Formula; Symmetry; Case; Functional; Remark; Result; measured
Sn; P63/mmc; +0.8% biaxial strain in the (11-20) plane; GFN1-xTB (tight binding); -; "E_strain 1.228 meV atom⁻¹; half-trace of the in-plane stress tensor (compression negative) 0.695 GPa"; -
AlGaN₂; P3m1; under biaxial strain of +1% in the (112̄0) plane; PBE+D3; -; "E_strain 2.735 meV atom⁻¹; half-trace of the in-plane stress tensor (compression negative) 3.842 GPa"; -
Y₃CuS₃TeSe; P6̄; -; PET-OMAD-S (machine-learned potential); without LO-TO splitting; top zone-centre optical mode 359 cm⁻¹; -
TaKO₂S; P4/mmm; P = 10 GPa; DFT-PBE; -; volume per atom 15 Å³ per atom; -
MoWO₆; P2₁; -2.25% strain along the [010] axis, no transverse cell relaxation; HSE06@PBE; -; calculated Eg^dir 3.230 eV; -
PtHfS₄; P2/m; uniaxially strained by +1% along [100]; PBE+D3(BJ); -; calculated Eg^dir 0.925 eV; -
YAlN2; P4/mmm; -; DFT-PBEsol; -; bulk modulus 186 GPa; -
Ga₂Tl₂S₃Se; Pm; -; PBE+D3(BJ); -; CBM effective mass 0.37 mₑ; -
CuLaSrO₄; Fmm2; -; DFT-PBEsol; -; density of states N(E) averaged over approximately EF ± 0.4 eV 0.256 states/eV per atom; -
Li2PbTiO4; I-4m2; at 6 GPa; DFT-PBE; -; "lattice parameter along the a axis 4.084 Å; cell length c 11.58 Å; D_calc 5.726 g/cc; mean nearest-neighbour (NN) spacing 2.058 Å; shortest Ti–neighbor distance in the first coordination shell 1.942 Å; d_max from Ti to its first coordination shell 2.043 Å"; -
In5GaAs2P4; P1; -3% uniaxial strain along [010], other dimensions held; MACE-MPA-0+D3(BJ) (machine-learned potential); -; "E_strain 8.206 meV atom⁻¹; σ (uniaxial, tension positive) -3.475 GPa"; -
ZnCd₂MgO₄; Cm; P = 20 GPa; DFT-PBEsol; -; "D_calc 7.724 g/cc; mean nearest-neighbour (NN) spacing 2.109 Å; shortest Zn–neighbor distance in the first coordination shell 2.069 Å; d_max from Zn to its first coordination shell 2.083 Å; dilatation ΔV/V -27.22 %"; -
Sr4HgCdGe2; R-3m; -2% biaxial strain in the (11-20) plane; DFT-PBEsol; -; calculated E_gap 0.0 eV; -
CoBe₃CsF₉; P6̄c2; -; DFT-r2SCAN; -; maximum site-projected spin moment 2.790 μB; -
SnHfSe₄; P3̄m1; -; HSE06@PBE; -; calculated Eg^dir 1.688 eV; -
sulvanite Cu3VS4; P-43m; -; DFT-PBE; -; static dielectric constant ε0 7; -
TiHf3C3N; R3m; +0.5% biaxial strain in the (0001) plane; DFT-PBEsol; -; volume per atom 12 Å³ per atom; -
Sn₂CaSrO₆; I4̄2m; -; DFT-PBE; -; volume per atom 13 Å³ per atom; -
Ga3AlAs3Sb; P3m1; -1.2% biaxial strain in the (10-10) plane; GFN1-xTB (tight binding); -; "E_strain 2.285 meV atom⁻¹; half-trace of the in-plane stress tensor (compression negative) -1.262 GPa"; -
Ir₂NbTa; P4/mmm; -; DFT-PBEsol; without LO-TO splitting; top zone-centre optical mode 226 cm⁻¹; -
AlScO₃; I4/mcm; -; DFT-PBE; -; volume per atom 10 Å³ per atom; AlScO3 (Pnma): volume = 9.30 Å³/atom (293 K, diffraction)
TiW₂HfO₈; Cmmm; +1% strain along the [001] axis, no transverse cell relaxation; SevenNet-l3i5 (machine-learned potential); doubtful: it relaxed to a cell whose proportions differ from the given one's by over 8%; "E_strain 1.455 meV atom⁻¹; σ (uniaxial, tension positive) 3.838 GPa"; -
BiLiGe₂O₆; P4/mmm; -; DFT-PBE; -; "D_calc 6.946 g/cc; mean nearest-neighbour (NN) spacing 2.035 Å; lattice parameter along the a axis 3.774 Å; cell length c 7.675 Å; average distance from the Ge site to its 6 nearest neighbors 1.905 Å"; -
Cu₃KO₂; R3̄m; -; TPSS; -; calculated Eg^dir 1.562 eV; -
TiZrSi₄; Amm2; P = 8 GPa; DFT-PBEsol; -; "d_max from Zr to its first coordination shell 2.932 Å; dilatation ΔV/V -5.174 %"; -
Y2TaNbO8; C222; at 3 GPa; HSE06@PBE; -; calculated Eg^dir 4.055 eV; -
Ti₂Zr₂HfN₅; R3̄m; -; DFT-PBEsol; -; volume per atom 11 Å³ per atom; -
Ga₆P₂AsSb₃; Pm; -; DFT-PBEsol; -; bulk modulus 62 GPa; -
delafossite TaAgN₂; -; under biaxial strain of -1% in the (0001) plane; DFT-r2SCAN; -; "lattice parameter along the a axis 3.111 Å; cell length c 18.99 Å; D_calc 9.917 g/cc; mean nearest-neighbour (NN) spacing 2.091 Å; shortest Ag–neighbor distance in the first coordination shell 2.099 Å; d_max from Ag to its first coordination shell 2.099 Å"; unstrained TaAgN2 (R-3m): a = 3.141, c = 18.81 Å (powder)
rock-salt NbC; Fm3̄m; -; PW91; -; "density of states N(E) averaged over approximately EF ± 0.2 eV 0.363 states/eV per atom; Fermi-surface average of vF 8.144 10⁵ m/s"; -
Fe2PBi; P-6m2; at 2.5 GPa; DFT-PBE; -; mean nearest-neighbour (NN) spacing 2.402 Å; -
TiHfPb₂O₆; Fm3̄m; uniaxially strained by -1.2% along [110]; SevenNet-0 (machine-learned potential); -; volume per atom 13 Å³ per atom; -